DFT results

[PBEsol] strontiofluorite (SrF₂), P = 10 GPa: lattice constant a = 5.551 Å, density = 4.879 g/cc, mean distance to the closest neighbouring atom = 2.403 Å, d_min(F–first shell) = 2.403 Å, maximum first-shell bond length around fluorine = 2.403 Å, volume strain ε_V = -10.09 % [measured: SrF2 (Fm-3m) at ambient pressure: a = 5.78 Å, density 4.24 g/cm³ (293 K)]
[PBEsol] D022 TaAl3 (I4/mmm), at 6 GPa: lattice constant a = 3.779 Å, c = 8.385 Å, density = 7.262 g/cc, mean distance to the closest neighbouring atom = 2.672 Å, d_min(Al–first shell) = 2.672 Å, maximum first-shell bond length around aluminum = 2.822 Å [measured: TaAl3 (DO22, I4/mmm) at ambient pressure: a = 3.84, c = 8.56 Å; TaAl3 (I4/mmm) at ambient pressure: density 7.02 g/cm³ (given as specific gravity)]
[PBEsol] body-centered cubic Nb: lattice constant a = 3.271 Å, density = 8.820 g/cc, mean distance to the closest neighbouring atom = 2.832 Å [measured: a = 3.3 Å (293 K, X-ray diffraction), density 8.56 g/cm³ (bcc, polycrystal, 298 K, as-deposited CVD at 1150 C)]
[PBEsol] BSb (F-43m): lattice constant a = 5.234 Å, density = 6.143 g/cc, mean distance to the closest neighbouring atom = 2.266 Å, average nearest-neighbor distance around Sb (CN = 4) = 2.266 Å
[PBEsol] Ti₂Mo₂CN (I4̄m2, #119): lattice constant a = 4.198 Å, c = 8.425 Å, density = 7.017 g/cc, mean distance to the closest neighbouring atom = 2.014 Å
[PBEsol] rutile SnO₂ (P4₂/mnm, #136), -0.75% (001) biaxial strain: lattice constant a = 4.739 Å, c = 3.239 Å, density = 6.880 g/cc, mean distance to the closest neighbouring atom = 2.054 Å, d_min(Sn–first shell) = 2.054 Å, maximum first-shell bond length around tin = 2.075 Å [measured: unstrained SnO2 (P42/mnm): density 6.95 g/cm³ (298 K); unstrained SnO2 (rutile, P42/mnm): a = 4.737, c = 3.186 Å (298 K)]
[PBEsol] wurtzite AlN (P6₃mc, #186), -2% (0001) biaxial strain: lattice constant a = 3.058 Å, c = 5.055 Å, density = 3.324 g/cc, mean distance to the closest neighbouring atom = 1.874 Å, d_min(Al–first shell) = 1.874 Å, maximum first-shell bond length around aluminum = 1.900 Å [measured: unstrained AlN (P63mc): density 3.255 g/cm³ (ceramic, 98-99.8% purity); unstrained AlN (wurtzite, P63mc): a = 3.112, c = 4.981 Å]
[PBEsol] AuCu3-type YIn₃ (Pm3̄m, #221), P = 6 GPa: lattice constant a = 4.448 Å, density = 8.176 g/cc, mean distance to the closest neighbouring atom = 3.145 Å, d_min(In–first shell) = 3.145 Å, maximum first-shell bond length around indium = 3.145 Å, volume strain ε_V = -7.510 % [measured: YIn3 (Pm-3m) at ambient pressure: a = 4.593 Å]
[PBEsol] Ti2CGe MAX phase (P63/mmc), +2% biaxial strain in the (0001) plane: lattice constant a = 3.114 Å, c = 12.72 Å, density = 5.606 g/cc, mean distance to the closest neighbouring atom = 2.275 Å, d_min(C–first shell) = 2.124 Å, maximum first-shell bond length around carbon = 2.124 Å [measured: unstrained Ti2CGe (MAX phase, P63/mmc): a = 3.07, c = 12.93 Å; unstrained Ti2CGe (P63/mmc): density 5.68 g/cm³ (theoretical density from lattice parameters)]
[PBEsol] ScAlN₂ (R3m, #160), +1.6% uniaxial strain parallel to [11̄00]: lattice constant a = 3.283 Å, c = 16.13 Å, density = 3.343 g/cc, mean distance to the closest neighbouring atom = 1.949 Å, d_min(Al–first shell) = 1.896 Å, maximum first-shell bond length around aluminum = 1.987 Å
[PBEsol] NaMgAs (P4/nmm, #129): lattice constant a = 4.376 Å, c = 7.119 Å, density = 2.978 g/cc, mean distance to the closest neighbouring atom = 2.775 Å, d_min(Na–first shell) = 2.960 Å, maximum first-shell bond length around sodium = 3.634 Å [measured: a = 4.417, c = 7.13 Å (diffraction)]
[PBEsol] MgGeN₂ (P3m1, #156), -0.75% (0001) biaxial strain: lattice constant a = 3.185 Å, c = 5.394 Å, density = 4.379 g/cc, mean distance to the closest neighbouring atom = 1.871 Å, d_min(Mg–first shell) = 1.980 Å, maximum first-shell bond length around magnesium = 2.150 Å [measured: unstrained MgGeN2 (Pna21): density 4.41 g/cm³ (X-ray density, X-ray powder diffraction)]
[PBEsol] cooperite (PtS), -2% (001) biaxial strain: lattice constant a = 3.400 Å, c = 6.175 Å, density = 10.57 g/cc, mean distance to the closest neighbouring atom = 2.296 Å, d_min(Pt–first shell) = 2.296 Å, maximum first-shell bond length around platinum = 2.296 Å [measured: unstrained PtS (cooperite, P42/mmc): a = 3.465, c = 6.104 Å, density 10.254 g/cm³ (298 K, X-ray diffraction)]
[PBEsol] CaPd₅ (P6/mmm, #191): lattice constant a = 5.256 Å, c = 4.382 Å, density = 9.062 g/cc, mean distance to the closest neighbouring atom = 2.708 Å [measured: a = 5.147, c = 4.224 Å (diffraction)]
[PBEsol] InAl2N3 (I-4m2), -1.5% biaxial strain in the (001) plane: lattice constant a = 3.185 Å, c = 14.00 Å, density = 4.930 g/cc, mean distance to the closest neighbouring atom = 1.938 Å, d_min(N–first shell) = 1.898 Å, maximum first-shell bond length around nitrogen = 2.126 Å
[PBEsol] LaYO3 (P-6m2): lattice constant a = 6.116 Å, c = 3.128 Å, density = 4.520 g/cc, mean distance to the closest neighbouring atom = 2.323 Å
[PBEsol] GaAl₂BN₄ (I4̄2m, #121): lattice constant a = 4.243 Å, c = 8.319 Å, density = 4.224 g/cc, mean distance to the closest neighbouring atom = 1.722 Å
[PBEsol] α-CsCl (Pm3̄m, #221), P = 6 GPa: lattice constant a = 3.818 Å, density = 5.024 g/cc, mean distance to the closest neighbouring atom = 3.306 Å, d_min(Cl–first shell) = 3.306 Å, maximum first-shell bond length around chlorine = 3.306 Å, volume strain ε_V = -17.54 % [measured: CsCl (CsCl type, Pm-3m) at ambient pressure: a = 4.11 Å (form stable below 445 C); CsCl (Pm-3m) at ambient pressure: density 3.9887 g/cm³ (273 K)]
[PBEsol] LuRu (Pm3̄m, #221): lattice constant a = 3.288 Å, density = 12.89 g/cc, mean distance to the closest neighbouring atom = 2.848 Å, average nearest-neighbor distance around Lu (CN = 8) = 2.848 Å [measured: a = 3.329 Å (diffraction)]
[PBEsol] zinc-blende ZnS (F-43m), at 1.5 GPa: lattice constant a = 5.327 Å, density = 4.282 g/cc, mean distance to the closest neighbouring atom = 2.306 Å, d_min(S–first shell) = 2.306 Å, maximum first-shell bond length around sulfur = 2.306 Å, volume strain ε_V = -1.793 % [measured: ZnS (F-43m) at ambient pressure: a = 5.41 Å (quoted from Landolt-Börnstein); ZnS (cubic, F-43m) at ambient pressure: density 4.079 g/cm³ (single crystal, 302 K)]
[PBEsol] TiSi3C4 (P-4m2): lattice constant a = 3.126 Å, c = 8.976 Å, density = 3.411 g/cc, mean distance to the closest neighbouring atom = 1.906 Å, d_min(Si–first shell) = 1.886 Å, maximum first-shell bond length around silicon = 1.907 Å
[PBEsol] Au5Sn (R32): lattice constant a = 5.067 Å, c = 14.47 Å, density = 17.08 g/cc, mean distance to the closest neighbouring atom = 2.894 Å, d_min(Sn–first shell) = 2.926 Å, maximum first-shell bond length around tin = 2.953 Å [measured: a = 5.092, c = 14.333 Å (diffraction), density 17.08 g/cm³ (ζ', hcp)]
[PBEsol] HfMoSi (P3m1, #156): lattice constant a = 3.291 Å, c = 5.538 Å, density = 9.668 g/cc, mean distance to the closest neighbouring atom = 2.527 Å
[PBEsol] Ga₄P₃As (P4̄m2, #115): lattice constant a = 3.884 Å, c = 10.98 Å, density = 4.481 g/cc, mean distance to the closest neighbouring atom = 2.370 Å